Simulation summary

- TaW3Mo2 [Cm], -3% [010] uniaxial strain: r²SCAN mean atomic volume 16.0 Å³/atom
- InI3 [P21/c]: rev-vdW-DF2 mean atomic volume 42.9 Å³/atom
- GeBiSbSe4 [I-4m2]: LAK mean atomic volume 28.8 Å³/atom
- monoclinic Ni4B3, -2% biaxial strain parallel to (001): LDA mean atomic volume 7.9 Å³/atom [experiment: unstrained Ni4B3 (C2/c): volume 8.52 Å³/atom (diffraction)]
- Zr4C3 [R-3m]: MACE-MPA-0 (machine-learned potential) mean atomic volume 15.0 Å³/atom
- Ga3Li [Pm-3m]: PET-OMat-S (machine-learned potential) mean atomic volume 16.9 Å³/atom
- Ba2ZrNbO6 [P4/mmm]: GGA-PBEsol mean atomic volume 14.2 Å³/atom
- Zr3VC4 [Pm-3m], -2% biaxial strain in the (110) plane: PET-OMat-S (machine-learned potential) mean atomic volume 11.8 Å³/atom
- ZrTi6N7 [C2/m], -1.6% biaxial strain in the (001) plane: PET-OMAD-S (machine-learned potential) mean atomic volume 9.5 Å³/atom
- HfNbC2 [Fmmm]: GGA-PBE mean atomic volume 11.8 Å³/atom
- ZnAl2SnO6 [P-3m1], -1% biaxial strain in the (0001) plane: PBE+D3(BJ) mean atomic volume 11.3 Å³/atom
- Al4AsPSe3 [P-6m2]: GGA-PBE mean atomic volume 22.2 Å³/atom
- tetragonal ZrO2, under 1.5 GPa: GGA-PBEsol mean atomic volume 11.0 Å³/atom [experiment: ZrO2 (P42/nmc) at ambient pressure: volume 11.13 Å³/atom (diffraction)]
- Pb2SnHfO6 [P4mm]: SevenNet-l3i5 (machine-learned potential) mean atomic volume 14.4 Å³/atom
- θ-Al2Cu [I4/mcm], under 9 GPa: LDA mean atomic volume 13.2 Å³/atom [experiment: Al2Cu (I4/mcm) at ambient pressure: volume 14.96 Å³/atom (diffraction)]
- wurtzite GaAs: LAK mean atomic volume 23.9 Å³/atom [experiment: GaAs (F-43m): volume 22.59 Å³/atom (diffraction)]